First-principles data

Within r²SCAN+rVV10, CuMgAs (#186) is found to have a ΔHf of -0.40 eV/atom.

Al4GaY5 (#123) was studied in GGA-PBEsol, where its volume equals 22.5 A^3/atom.

Within GGA-PBEsol, the Co_{Al} defect (11-fold site) in Al3Ir (#194) (Co doping level: 4.17%) is found to have an average DOS within approximately ±0.4 eV of the Fermi level of 0.221 states/eV per atom.

Within GGA-PBEsol, the (100) face of BiY4Te3 (#139) (d_slab = 6.1 Å) is found to have a theoretical energy band gap of 0.00 eV.

ZrHfSe2Te2 (#156) was studied in r²SCAN+D3(BJ), where its lattice parameter a equals 3.870 Å and its c equals 25.99 Å.

Within MACE-MPA-0 (machine-learned potential), phenacite-type lithium tungstate is found to have a volume of 14.6 A^3/atom. Experiment gives Li2WO4 (R-3) a volume of 13.61 Å³/atom (diffraction).

The (11-20) face of MgSnO3 (magnesium metastannate) (#161) (d_slab = 7.9 Å) was studied in HSE, where its E_vac − E_VBM equals 7.81 eV.

Within HSEsol, the neutral V_{Ge} defect (site 3 of 8) in SnGe4 (#8) (cell size N_atoms = 30) (remark: doubtful: a label or description may not fit the structure that was computed) is found to have an average DOS within approximately ±0.4 eV of the Fermi level of 0.182 states/eV per atom.

The (100) face of In2ZnRh2 (#127) (d_slab = 13.0 Å) was studied in HSE, where its average DOS within approximately ±0.2 eV of the Fermi level equals 0.348 states/eV per atom.

Within MACE-MPA-0 (machine-learned potential), the P_{B} defect in Ru5Nb3B2 (#127) (1 of 8 replaced) is found to have a substitutional energy of 0.28 eV.

Within r²SCAN, In8N5P3 (#6) is found to have an average DOS within approximately ±0.4 eV of the Fermi level of 0.064 states/eV per atom.

Within TASK, the (10-11) face of Li2TeF6 (#162) (d_slab = 9.6 Å) is found to have a conduction band minimum below the vacuum level of 1.95 eV.